zinc-blende BeS (space group F-43m), +0.75% uniaxial strain along [001] / GW (G0W0 from PBE) / calculated minimum direct band gap: 7.201 eV
NaCl-type rubidium hydride, -3% biaxial strain in the (001) plane / HSE / calculated minimum direct band gap: 3.885 eV [expt.: unstrained RbH (Fm-3m): band gap 4.91 eV (powder, optical transmission)]
melilite-type Ba$_{2}$MgGe$_{2}$O$_{7}$ / LDA / calculated minimum direct band gap: 3.759 eV
bismuth(III) selenide, ultrathin sheet / HSE06@PBE / calculated minimum direct band gap: 1.742 eV